| compound | space group | system | method | volume [Å³ per atom] | measured |
|---|---|---|---|---|---|
| Li2CoGa4 | P4/mmm | - | DFT (r2SCAN) | 14.9 | - |
| tetragonal Pr₂Cu₄As₅ | No. 139 | - | DFT (r2SCAN) | 18.9 | - |
| hexagonal KPtTl | No. 194 | - | DFT-PBE | 31.4 | - |
| rhombohedral ScU₃O₆(OH)₆ | No. 148 | - | r2SCAN+U | 12.1 | - |
| Li2CuP | P63/mmc | - | hybrid DFT (HSE06) | 13.5 | volume = 13.67 Å³/atom (150 K, diffraction) |
| tetragonal rubidium tetrachloroferrate(III) (RbFeCl₄) | No. 121 | - | r2SCAN+rVV10 | 32.0 | RbFeCl4 (Pnma): volume = 31.08 Å³/atom (293 K, diffraction) |
| K4CuO2I2 | Fmmm | - | r2SCAN+rVV10 | 28.7 | - |
| rhombohedral Mg₃Zn₃N₄ | No. 155 | - | hybrid DFT (HSE06) | 11.5 | - |
| Hg2As2O3 | I213 | - | r2SCAN+rVV10 | 21.2 | - |
| KAu2Al2 | I4/mmm | no spin | DFT (r2SCAN) | 22.0 | - |
| monoclinic niobium oxydibromide (NbOBr₂) | No. 5 | - | HSE06+D3 | 22.0 | - |
| rhombohedral Pa₃Co₂ | No. 148 | - | DFT (r2SCAN) | 19.2 | - |
| LiCaC2N | C2/m | - | DFT-PBEsol | 12.4 | - |
| tetragonal NaPb₂GdTe₄ | No. 139 | - | r2SCAN+rVV10 | 32.9 | - |
| orthorhombic KFe₂F₇ | No. 36 | - | r2SCAN+U | 14.7 | - |
| cubic Zr₂PdZn | No. 225 | - | DFT-PBE | 18.9 | - |